Calculated properties

Q: What does DFT (r2SCAN) give for Mg2AgTlF6 [#225]?
A: The calculated energy band gap is 3.11 eV.

Q: What does DFT (r2SCAN) give for KYbF3 [Pm-3m]?
A: The cell volume per atom is 18.4 Å3/atom.

Task: estimate the DFT (r2SCAN) result for EuPtAl [Pnma].
Answer: magnetization M 2.34 μB per atom

Task: estimate the DFT (r2SCAN) result for ordered Cs0.5K0.5HgF3 [#123].
Answer: ΔHf -2.16 eV/atom

Task: estimate the DFT (r2SCAN) result for ThY2S4 [#123].
Answer: calculated energy band gap 0.00 eV

Q: What does r2SCAN+rVV10 give for Fe2VS4 [Pc]?
A: The cell volume per atom is 16.5 Å3/atom.

Task: estimate the r2SCAN+rVV10 result for Mn2CrI7 [R-3m].
Answer: cell volume per atom 36.1 Å3/atom

Task: estimate the DFT (r2SCAN) result for AlTc2Nb [#225].
Answer: bulk modulus B 230 GPa

Task: estimate the r2SCAN+rVV10 result for CuLa2KTe6 [#15].
Answer: magnetization M 0.00 μB per atom

Task: estimate the DFT-PBE result for Cs4KGdO4 [R3].
Answer: ΔHf -1.57 eV/atom

Q: What does DFT (r2SCAN) give for TcSb2O5 [C2/m]?
A: The cell volume per atom is 16.2 Å3/atom.

Q: What does r2SCAN+rVV10 give for Mn3Rb2Te4 [#21]?
A: The cell volume per atom is 32.6 Å3/atom.

Q: What does DFT (LDA) give for CoNbAs [#62] (compare: mixture)?
A: The V_LDA is 13.32 Å3/atom, the energy of formation ΔEf (DFT-LDA) is -0.640 eV/atom and the maximum local magnetic moment (LDA) is 0.00 μB.

Q: What does DFT (r2SCAN) give for Fe2GeS4 [#121]?
A: The maximum on-site magnetic moment is 3.15 μB and the saturation magnetization is 0.00 T.
When Fe2GeS4 (phase not stated) is measured, the ordered moment is 3.98 μB (for Fe, 4.2 K, Fe I site).

Q: What does DFT (r2SCAN) give for PdRh2Zr6 [#140]?
A: The cell volume per atom is 19.9 Å3/atom.

Task: estimate the r2SCAN+D3 result for I2O5 [#2].
Answer: mass density 5.21 g/cm^3
When I2O5 (P21/c) is measured, the density is 4.98 g/cm³ (298 K).

Q: What does DFT (r2SCAN) give for KVMoO6 [Pnma]?
A: The magnetization M is 0.00 μB per atom.

Task: estimate the DFT (r2SCAN) result for IrFeGe [#216].
Answer: mass density 10.99 g/cm^3, decomposition energy ΔEd (compound minus competing phases) 55 meV per atom, cohesive energy 5.43 eV/atom and density of states at the Fermi energy 0.20 per eV per atom

Task: estimate the HSEsol result for BaAg2S2 [I4/mmm].
Answer: calculated direct band gap 1.96 eV, mass density 6.34 g/cm^3 and decomposition energy ΔEd (compound minus competing phases) 25 meV per atom

Q: What does DFT (r2SCAN) give for Li2GeF6 [P42/mnm]?
A: The cell volume per atom is 10.1 Å3/atom.
Measurements on Li2GeF6 (P321) find a volume of 10.48 Å³/atom (diffraction).

Task: estimate the vdW-DF-cx result for Pb2WO5 [P4mm].
Answer: magnetization M 0.00 μB per atom

Task: estimate the DFT (r2SCAN) result for Pd5SrGe3 [#63].
Answer: magnetization M 0.00 μB per atom

Q: What does r2SCAN+rVV10 give for Sb2O3 [#12]?
A: The modulus of elasticity in shear is 14 GPa and the elastic modulus (E) is 36 GPa.

Q: What does DFT (r2SCAN) give for AlWCo2 [#225]?
A: The cell volume per atom is 12.6 Å3/atom.

Task: estimate the DFT (r2SCAN) result for ordered W0.5Mo0.5NiP2 [#59].
Answer: mass density 8.07 g/cm^3, decomposition energy ΔEd (compound minus competing phases) -2 meV per atom, cohesive energy 5.12 eV/atom and density of states at the Fermi energy 0.25 per eV per atom

Q: What does r2SCAN+rVV10 give for InRhLi2 [#47]?
A: The mass density is 6.24 g/cm^3, the cohesive energy is 3.26 eV/atom and the density of states at the Fermi energy is 0.303 per eV per atom.

Q: What does r2SCAN+rVV10 give for Cs2Tl2SI2 [I4/mmm]?
A: The mass density is 4.80 g/cm^3, the decomposition energy ΔEd (compound minus competing phases) is 233 meV per atom and the cohesive energy is 2.73 eV/atom.

Task: estimate the DFT (r2SCAN) result for ZnLi2O2 [#216].
Answer: calculated direct band gap 2.64 eV

Task: estimate the DFT (r2SCAN) result for SnRh2BaAs [#107].
Answer: ΔHf -0.81 eV/atom

Q: What does DFT-PBE give for VKCs2F6 [#139]?
A: The cell volume per atom is 19.5 Å3/atom.
Measurements on VKCs2F6 (Fm-3m) find a volume of 18.51 Å³/atom (diffraction).

Q: What does DFT (r2SCAN) give for Ni4CoTh [#65]?
A: The ΔHf is -0.29 eV/atom.

Task: estimate the DFT (r2SCAN) result for TaNF [#5].
Answer: cell volume per atom 13.4 Å3/atom